{"formula": "FeP", "sg": "P63/mmc, No. 194", "xc": "WC", "density of electronic states g(E) within roughly 0.2 eV on either side of the Fermi level [states/eV per atom]": 0.861, "mean magnitude of the group velocity on the Fermi surface [10⁵ m/s]": 3.167}
{"formula": "InS", "sg": "P63/mmc, No. 194", "case": "started as NiAs type", "xc": "DFT (LDA)", "remark": "doubtful: it includes the strain energy of another functional's geometry", "relative total energy (P63/mmc phase taken as zero) [meV per atom]": 72.44}
{"formula": "cubic CdF3Rb", "xc": "DFT (PBEsol)", "volume per atom [Å³ per atom]": 17.3}
{"formula": "1T-HfSe2", "sg": "P-3m1, No. 164", "xc": "PBE+D3(BJ)", "volume per atom [Å³ per atom]": 24.3}
{"formula": "O9Pb3TiZr2", "sg": "Pm, No. 6", "case": "+1% biaxial strain in the (001) plane", "xc": "DFT (PBEsol)", "maximum distance from O to its first-shell neighbors [Å]": 2.288, "out-of-plane strain normal to (001) [%]": -0.997}
{"formula": "orthorhombic BaF2", "sg": "Pnma, No. 62", "xc": "DFT (PBE)", "conduction-band effective mass [m_0]": 0.78}
{"formula": "Mg3S3SeZn", "sg": "Pmm2, No. 25", "case": "-2% biaxial strain in the (001) plane", "xc": "GLLB-SC", "conduction-band effective mass [m_0]": 0.27}
{"formula": "BiFeO3", "sg": "Pm-3m, No. 221", "xc": "DFT (PBE)", "volume per atom [Å³ per atom]": 11.6, "experiment": "BiFeO3 (R3c): volume = 12.40 Å³/atom (10 K, diffraction)"}
{"formula": "Cl4Zr", "sg": "P2/c, No. 13", "case": "+0.75% shear strain between [010] and [001]", "xc": "DFT (PBEsol)", "calculated band gap Eg [eV]": 3.51}
{"formula": "IrNi5Pd2Si8", "sg": "Pm, No. 6", "case": "+1.5% uniaxial strain along [100]", "xc": "DFT (PBE)", "calculated band gap Eg [eV]": 0.00}
{"formula": "anatase (O2Ti)", "xc": "SCAN", "volume per atom [Å³ per atom]": 11.4, "experiment": "volume = 12.01 Å³/atom (diffraction)"}
{"formula": "CNb2", "sg": "Fd-3m, No. 227", "xc": "DFT (PBEsol)", "density ρ [g/cm³]": 7.915, "avg. NN distance rNN [Å]": 2.168, "lattice parameter a [Å]": 8.724, "⟨d⟩ from the Nb site to its 3 NNs [Å]": 2.168, "experiment": "CNb2 (hexagonal): density = 7.8 g/cm³ (298 K)"}
{"formula": "rock salt SSr", "sg": "Fm-3m, No. 225", "xc": "SevenNet-l3i5+D3(BJ) (machine-learned potential)", "E_f [eV/atom]": -2.31, "experiment": "formation enthalpy = -108.1 kcal/mol, or -2.344 eV/atom (NaCl type)"}
{"formula": "RuPt4", "sg": "I4/mmm", "case": "-0.75% biaxial strain in the (001) plane", "xc": "DFT (PBE)", "remark": "doubtful", "density of electronic states g(E) within roughly 0.2 eV on either side of the Fermi level [states/eV per atom]": 1.229, "E(ε) − E(0) [meV per atom]": 1.860}
{"formula": "MgZnO2", "sg": "P3m1", "case": "P3m1 order with 33% unlike pairs", "xc": "DFT (PBEsol)", "calculated band gap Eg [eV]": 1.50, "experiment": "MgZnO2 (alloy, P63mc): band gap = 4.5 eV (film)"}
{"formula": "Ag4Bi", "sg": "Ccce", "case": "at 1.5 GPa", "xc": "r2SCAN+rVV10", "density of electronic states g(E) within roughly 0.2 eV on either side of the Fermi level [states/eV per atom]": 0.299}